Calculated properties

Ga2Al2PAs3 in P-4m2, N replacing P, sublattice concentration 1/4 / DFT (LDA) / calculated maximum bandgap in the neighbourhood of the Fermi energy: 0.355 eV / calculated energy of the lowest unoccupied state relative to the highest occupied state: 0.355 eV
SnSi5C6 in P31m, Ge replacing Si (site 2 of 2), sublattice concentration 1/15 / mBJ / calculated maximum bandgap in the neighbourhood of the Fermi energy: 3.390 eV / calculated energy of the lowest unoccupied state relative to the highest occupied state: 3.390 eV
BiSb3Se3Te3, neutral Se-site vacancy (next to 1 Bi and 5 Sb) in a sheet, calculated in a cell of 20 atoms / DFT-HSE06 / calculated maximum bandgap in the neighbourhood of the Fermi energy: 0.676 eV / calculated energy of the lowest unoccupied state relative to the highest occupied state: 0.434 eV
RbKSe3 in P1, As replacing Se (site 2 of 4), sublattice concentration 1/18 / DFT-HSE06 / calculated maximum bandgap in the neighbourhood of the Fermi energy: 0.849 eV / calculated energy of the lowest unoccupied state relative to the highest occupied state: 0.819 eV / net μ_spin per cell: 1 μB / largest local spin magnetic moment μ_spin: 0.257 μB
rutile SnO2 in P42/mnm, neutral O vacancy, 24-atom cell / PBE0@PBE / calculated maximum bandgap in the neighbourhood of the Fermi energy: 2.223 eV / calculated energy of the lowest unoccupied state relative to the highest occupied state: 2.223 eV [experiment: SnO2 (P42/mnm): band gap 3.6 eV (n-type)]
TaNbO5 in Pmc21, neutral O-site vacancy (next to 1 Nb and 1 Ta), calculated in a cell of 28 atoms / DFT-PBEsol / calculated maximum bandgap in the neighbourhood of the Fermi energy: 1.524 eV / calculated energy of the lowest unoccupied state relative to the highest occupied state: 0.132 eV
β-Si3N4, Al replacing Si, 5.56% Al substitution / DFT-PBE (remark: doubtful: the moment doesn't fit the electron count, so bands are partly filled on this k-mesh) / calculated maximum bandgap in the neighbourhood of the Fermi energy: 4.146 eV / calculated energy of the lowest unoccupied state relative to the highest occupied state: 0.000 eV [experiment: undoped Si3N4 (amorphous): band gap 5.0 eV (stoichiometric)]
ScGa2AlN4 in P-42m, Ge replacing Al, sublattice concentration 1/4 / DFT-PBEsol / calculated maximum bandgap in the neighbourhood of the Fermi energy: 2.339 eV / calculated energy of the lowest unoccupied state relative to the highest occupied state: 0.000 eV
InGa3GeO8 in P1 / DFT-PBE / calculated maximum bandgap in the neighbourhood of the Fermi energy: 1.939 eV / calculated energy of the lowest unoccupied state relative to the highest occupied state: 1.939 eV
Cd4Se2STe in Pmm2, P replacing Se, 12.5% P substitution / DFT-r2SCAN / calculated maximum bandgap in the neighbourhood of the Fermi energy: 0.867 eV / calculated energy of the lowest unoccupied state relative to the highest occupied state: 0.000 eV
Li2TaNbO6 in R3, neutral Nb-on-Ta antisite, calculated in a cell of 40 atoms / HSE06@PBE / calculated maximum bandgap in the neighbourhood of the Fermi energy: 5.506 eV / calculated energy of the lowest unoccupied state relative to the highest occupied state: 5.506 eV
HfTiO4 in P21/m, Zr replacing Ti, sublattice concentration 1/4 / DFT-PBEsol / calculated maximum bandgap in the neighbourhood of the Fermi energy: 3.435 eV / calculated energy of the lowest unoccupied state relative to the highest occupied state: 3.435 eV [experiment: HfTiO4 (orthorhombic, Pbcn): optical gap 3.42 eV (nanostructure, nanocrystalline sputtered film, allowed indirect transition, optical transmission)]
CsCdF3 in R-3m, under +3% of biaxial strain in the (111) plane (on the ordered crystal's own axes) / DFT-HSE06 / calculated maximum bandgap in the neighbourhood of the Fermi energy: 5.182 eV / calculated energy of the lowest unoccupied state relative to the highest occupied state: 5.182 eV
InGaAlP3 in P3m1, Mg replacing In, biaxially strained by +1% in the ordered crystal's own (0001) plane, 1 out of 4 / DFT-PBE / calculated maximum bandgap in the neighbourhood of the Fermi energy: 1.101 eV / calculated energy of the lowest unoccupied state relative to the highest occupied state: 0.000 eV
monoclinic LaTaO4 in P21/c / HSE03 / calculated maximum bandgap in the neighbourhood of the Fermi energy: 4.692 eV / calculated energy of the lowest unoccupied state relative to the highest occupied state: 4.692 eV
Mo2S3Se in Pm / HSE06@PBE / calculated maximum bandgap in the neighbourhood of the Fermi energy: 1.316 eV / calculated energy of the lowest unoccupied state relative to the highest occupied state: 1.316 eV [experiment: Mo2S3Se (alloy, P63/mmc): optical gap 1.79 eV (1 layer, photoluminescence)]
wurtzite CdTe in P63mc / PBE+D3 / calculated maximum bandgap in the neighbourhood of the Fermi energy: 0.674 eV / calculated energy of the lowest unoccupied state relative to the highest occupied state: 0.674 eV [experiment: CdTe (wurtzite, P63mc): band gap 1.53 eV (nanostructure, micro-photoluminescence)]
Zn2InAl3O8 in Cm / r2SCANh / calculated maximum bandgap in the neighbourhood of the Fermi energy: 3.560 eV / calculated energy of the lowest unoccupied state relative to the highest occupied state: 3.560 eV
hexagonal ZnTe in P63mc, neutral Zn-site vacancy, calculated in a cell of 36 atoms / DFT-PBEsol / calculated maximum bandgap in the neighbourhood of the Fermi energy: 1.286 eV / calculated energy of the lowest unoccupied state relative to the highest occupied state: 0.000 eV [experiment: ZnTe (P63mc): band gap 2.3 eV (nanostructure, micro-photoluminescence of single nanowires at room temperature)]
double perovskite Sr2CaTeO6 / HSE06@PBE / calculated maximum bandgap in the neighbourhood of the Fermi energy: 5.242 eV / calculated energy of the lowest unoccupied state relative to the highest occupied state: 5.242 eV [experiment: band gap 3.75 eV (monoclinic double perovskite, ceramic, UV-vis diffuse reflectance)]
NaSnP in Cmc21, at a (10-10) biaxial strain of +1%, indices referred to the ordered structure's axes / SCAN / calculated maximum bandgap in the neighbourhood of the Fermi energy: 0.801 eV / calculated energy of the lowest unoccupied state relative to the highest occupied state: 0.801 eV [experiment: unstrained NaSnP (P63mc): band gap 0.95 eV (powder, diffuse reflectance)]
Sn2Si3Ge5 in Cm, neutral Ge-on-Si antisite (site 1 of 2), calculated in a cell of 30 atoms / r2SCAN+rVV10 / calculated maximum bandgap in the neighbourhood of the Fermi energy: 0.433 eV / calculated energy of the lowest unoccupied state relative to the highest occupied state: 0.433 eV
Y2ScAlN4 in P2/m, neutral Y-site vacancy (site 1 of 2), calculated in a cell of 32 atoms / DFT-PBE (remark: doubtful: the moment doesn't fit the electron count, so bands are partly filled on this k-mesh) / calculated maximum bandgap in the neighbourhood of the Fermi energy: 0.839 eV / calculated energy of the lowest unoccupied state relative to the highest occupied state: 0.000 eV
Ga6AlP2As5 in R3m / DFT-r2SCAN / calculated maximum bandgap in the neighbourhood of the Fermi energy: 1.248 eV / calculated energy of the lowest unoccupied state relative to the highest occupied state: 1.248 eV
YSi2TaO8 in I-4m2 / HSE06@PBE / calculated maximum bandgap in the neighbourhood of the Fermi energy: 5.318 eV / calculated energy of the lowest unoccupied state relative to the highest occupied state: 5.318 eV
SrPbTi2O6 in Amm2, neutral O self-interstitial, calculated in a cell of 30 atoms / DFT-PBE / calculated maximum bandgap in the neighbourhood of the Fermi energy: 1.635 eV / calculated energy of the lowest unoccupied state relative to the highest occupied state: 1.635 eV [experiment: Pb0.5Sr0.5TiO3 (alloy): optical gap 3.55 eV (film)]
antiperovskite Na3OCl / DFT-PBEsol / calculated maximum bandgap in the neighbourhood of the Fermi energy: 2.079 eV / calculated energy of the lowest unoccupied state relative to the highest occupied state: 2.079 eV
rutile GeO2 in P42/mnm, neutral O-site vacancy, calculated in a cell of 24 atoms / DFT (LDA) / calculated maximum bandgap in the neighbourhood of the Fermi energy: 1.559 eV / calculated energy of the lowest unoccupied state relative to the highest occupied state: 1.559 eV [experiment: undoped GeO2 (rutile, P42/mnm): band gap 4.68 eV]
ScTaO4 in Cmmm, neutral Sc-on-Ta antisite, calculated in a cell of 24 atoms / DFT-PBE (remark: doubtful: the moment doesn't fit the electron count, so bands are partly filled on this k-mesh) / calculated maximum bandgap in the neighbourhood of the Fermi energy: 3.271 eV / calculated energy of the lowest unoccupied state relative to the highest occupied state: 0.000 eV
MgY2Te4 in P-6m2, neutral Y-site vacancy, calculated in a cell of 28 atoms / PBE0 / calculated maximum bandgap in the neighbourhood of the Fermi energy: 1.256 eV / calculated energy of the lowest unoccupied state relative to the highest occupied state: 0.865 eV / largest local spin magnetic moment μ_spin: 0.906 μB
InGaO3 in R32, F replacing O (next to 2 Ga), sublattice concentration 1/24 / DFT-r2SCAN / calculated maximum bandgap in the neighbourhood of the Fermi energy: 2.079 eV / calculated energy of the lowest unoccupied state relative to the highest occupied state: 0.000 eV [experiment: undoped InGaO3 (β-Ga2O3 type, C2/m): band gap 3.3 eV (approximate)]
ZrTiO4 in Pmc21 / DFT-HSE06 / calculated maximum bandgap in the neighbourhood of the Fermi energy: 4.312 eV / calculated energy of the lowest unoccupied state relative to the highest occupied state: 4.312 eV [experiment: ZrTiO4 (alloy, Pbcn): band gap 3.65 eV (diffuse reflectance at room temperature)]